DFT results

GGA-PBE gives InGaO₃ (Cm) (+3% biaxial strain in the (100) plane, other dimensions held) a calculated smallest direct gap of 0.769 eV. In the lab, unstrained InGaO3 (β-Ga2O3 type, C2/m) shows a band gap of 3.3 eV (approximate).
AM05 predicts that M'-YTaO₄ (-0.5% biaxial strain in the (100) plane) has a calculated smallest direct gap of 4.399 eV. In the lab, unstrained YTaO4 (C2/c) shows an optical gap of 5.0 eV (single crystal, absorption edge from Tauc plots of polarized transmittance).
PBE0 gives rutile TiO₂ (P4₂/mnm) a calculated smallest direct gap of 4.076 eV. Experiment gives it a smallest direct gap of 3.2 eV (rutile).
HSE06@PBE predicts that Ga3Al2Sb5 (Imm2) has a calculated smallest direct gap of 1.185 eV. In experiments on Al0.4Ga0.6Sb (alloy, F-43m), the band gap is 1.16 eV (300 K, cast ingot, p-type 8.6e17 to 2.8e18 cm-3, optical).
GGA-PBE predicts that Sr2HfZrO6 (C2/m) has a calculated smallest direct gap of 3.903 eV.
MS2 predicts that SbTaO4 (Cmmm) has a calculated smallest direct gap of 1.006 eV. Experiment gives SbTaO4 (Pna21) a band gap of 3.7 eV (powder, diffuse reflectance).
LDA gives Al₂GaP₂As (P3m1) (-1.5% biaxial strain in the (10-10) plane) a calculated smallest direct gap of 1.497 eV.
LDA gives a sheet of GeP (-0.5% biaxial strain in its plane) a calculated smallest direct gap of 1.798 eV.
HSE06@PBE predicts that MgSnF₄ (Pmn2₁) has a calculated smallest direct gap of 4.929 eV.
revPBE gives chalcopyrite MgSiN₂ (+1% uniaxial strain along [001], other dimensions held) a calculated smallest direct gap of 3.732 eV. Experimentally, MgSiN2 (Pna21) has a smallest direct gap of 6.35 eV (film, optical transmittance).
HSE gives 1T-HfS₂ a calculated smallest direct gap of 2.762 eV.
GW (G0W0@PBE) gives Be₃CdO₄ (Pm) a calculated smallest direct gap of 3.430 eV.
PBE0 gives Ga4PAs3 (I-42m) a calculated smallest direct gap of 1.822 eV. As measured, Ga4PAs3 (alloy, F-43m) has a band gap of 1.72 eV (film, photoluminescence).
HSE06@PBE predicts that Sr₂PbMoO₆ (Fm3̄m) (at 4.5 GPa) has a calculated smallest direct gap of 1.526 eV.
r²SCAN gives In₂GeSiO₇ (Cm) (+2% uniaxial strain along [010]) a calculated smallest direct gap of 3.125 eV.
PBE0 predicts that zinc-blende CdTe (F-43m) has a calculated smallest direct gap of 1.945 eV. In experiments on it, the band gap is 1.44 eV (298 K).
MS2 predicts that ordered WS₁.₅Se₀.₅ (P3m1) (-2.4% biaxial strain in the (0001) plane) has a calculated smallest direct gap of 1.847 eV.
LDA gives gamma-MgH₂ (Pbcn) (started as Pca21) a calculated smallest direct gap of 3.449 eV.
r²SCAN+D3(BJ) predicts that rhombohedral WS₂ (+2% uniaxial strain along [0001]) has a calculated smallest direct gap of 1.994 eV. As measured, unstrained WS2 (3R, R3m) has a smallest direct gap of 2.06 eV (77 K, A exciton transition energy, exciton binding not added).
MS2 gives Hf₂ZrTiO₈ (Cmm2) a calculated smallest direct gap of 2.896 eV.
PBE0@PBE gives fluorite CaF₂ (-0.5% uniaxial strain along [001]) a calculated smallest direct gap of 10.27 eV. In experiments on unstrained CaF2 (Fm-3m), the smallest direct gap is 12.1 eV (far-UV reflectance).
HSE03 predicts that K₂SbNbO₆ (Pmm2) has a calculated smallest direct gap of 2.917 eV.
GW (G0W0@PBE) predicts that wurtzite AlP (P6₃mc) (+3% uniaxial strain along [1-100], other dimensions held) has a calculated smallest direct gap of 2.914 eV. Experiment gives unstrained AlP (zincblende, F-43m) a smallest direct gap of 3.63 eV (4 K, optical).
HSE gives a sheet of GeSb₂Se₄ a calculated smallest direct gap of 0.599 eV.